DFT-HSE06 predicts that La3 S7 Ti1 Zn1 (#173) has a theoretical minimum direct band gap of 1.78 eV and a theoretical band gap including spin-orbit coupling of 1.78 eV.
linear response in r2SCAN predicts that As1 Mo5 Si2 (#69) (spin-orbit: if heavy) has an electron-phonon coupling parameter λel-ph of 1.12.
DFT-r2SCAN gives Ga1 Ge1 Ni1 (#216) a hardening of the highest Raman-active phonon for 1% linear compression of 15.4 1/cm.
DFT-r2SCAN gives Hf2ZrN2 (R3m) a G-modulus of 137 GPa and a modulus of elasticity of 339 GPa.
DFT-HSE06 gives O6 Pb2 Sn1 (#136) a net magnetic moment μ of 0.00 Bohr magnetons per atom.
vdW-DF3-opt2 predicts that C4 La1 Y2 (#12) has a volume of 18.1 A^3/atom.
DFT-r2SCAN predicts that Na3MgAs (P4/nmm) has an electrical resistivity due to phonon scattering at 300 K in the direction of highest conductivity (r²SCAN plus any spin-orbit coupling correction) of 10.86 μΩ-cm.
DFT-r2SCAN gives Mo1 Ta1 (#74) a density ρ of 13.80 g/cm³, an energy above the convex hull of competing phases of 6 meV per atom, a cohesive energy Ec of 6.99 eV atom⁻¹ and a density of states at the Fermi level of 0.59 per eV per atom.
DFT-r2SCAN gives Ir2InP (Pmmn) a density ρ of 13.24 g/cm³, an energy above the convex hull of competing phases of -43 meV per atom, a cohesive energy Ec of 5.50 eV atom⁻¹ and a density of states at the Fermi level of 0.25 per eV per atom.
r2SCAN+rVV10 gives O6 S1 Ti2 Tl6 (#59) a density ρ of 7.32 g/cm³, an energy above the convex hull of competing phases of 29 meV per atom and a cohesive energy Ec of 4.67 eV atom⁻¹.
Meep, on r2SCAN+U with the gap of HSE06 gives O20 Ta2 Ti3 V4 W1 (#35) an extinction ratio of the wire grid at 193 nm of 43.6 dB and a pass-axis transmittance of the wire grid at 193 nm of 27 %.
r2SCAN+U predicts that Cu2 O4 Y1 (#15) has a density ρ of 6.11 g/cm³ and an energy above the convex hull of competing phases of -43 meV per atom.
DD-r2SCANH with spin-orbit coupling predicts that Al1 N1 O1 Zn1 (#33) has a theoretical energy gap of 4.54 eV.
DFT-r2SCAN gives Ag1 Cs3 (#63) (spin-unpolarized) a formation enthalpy of 0.04 eV atom⁻¹.
In experiments on CO2 (Pa-3), the volume is 14.82 Å³/atom (150 K, diffraction). HSE06+D3 gives CO₂ phase III a volume of 15.4 A^3/atom.
Measurements on S1 Se1 W1 (alloy, P63/mmc) find an optical gap of 1.77 eV (1 layer, micro-photoluminescence peak). DFT-HSE06 predicts that S1 Se1 W1 (#58) has a theoretical minimum direct band gap of 1.92 eV.
DFT-r2SCAN predicts that Fe7 O8 (#160) (remark: the magnetic order is undecided) has a net magnetic moment μ of 0.00 Bohr magnetons per atom.
Experiment gives CoSi (P213) a density of 6.582 g/cm³ (X-ray). DFT-r2SCAN predicts that FeSi-type CoSi has a density ρ of 6.88 g/cm³, an energy above the convex hull of competing phases of -104 meV per atom, a cohesive energy Ec of 5.16 eV atom⁻¹ and a density of states at the Fermi level of 0.14 per eV per atom.
a photodiode's simulation (drift-diffusion, with HSE06's gap and AMSET on r2SCAN's bands) predicts that O16 Pb1 Sn7 (#65) has a photodiode 3 dB bandwidth of 9.96 GHz, an efficiency-bandwidth product of 9.96 GHz, a photocurrent density at saturation of 652.1 A/cm² and a photodiode quantum efficiency (QE) at 355 nm of 100 %.
r2SCAN+rVV10 gives Ga2 In1 N3 (#9) a net magnetic moment μ of 0.00 Bohr magnetons per atom.
PBEsol, quasi-harmonic to first order predicts that C1 Ta3 V3 (#227) has a direction-averaged linear CTE at 300 K from PBEsol of 5.0 ppm/°C, a mean linear CTE (300–1000 K, PBEsol) of 5.5 ppm/°C, a GGA-PBEsol mean Grüneisen coefficient at 300 K of 1.32 and a PBEsol thermal pressure coefficient at 300 K of 3.48 MPa/K.
rev-vdW-DF2 predicts that B4 Li2 Mg1 (#166) has a density ρ of 1.80 g/cm³, an energy above the convex hull of competing phases of 39 meV per atom and a density of states at the Fermi level of 0.22 per eV per atom.
Boltzmann equation in r2SCAN+U gives CsK2Na3Mo6O12 (P-3m1) (temperature: 300) a mean phonon Γ/ω (r2SCAN+U, 300 K) of 1.4 % and a relative contribution of phonon coherences to the lattice thermal conductivity at 300 K (BTE, r2SCAN+U) of 3.88 %.
DFT-r2SCAN predicts that Ni1 Pt7 Si4 (#111) has a bulk modulus B0 of 218 GPa.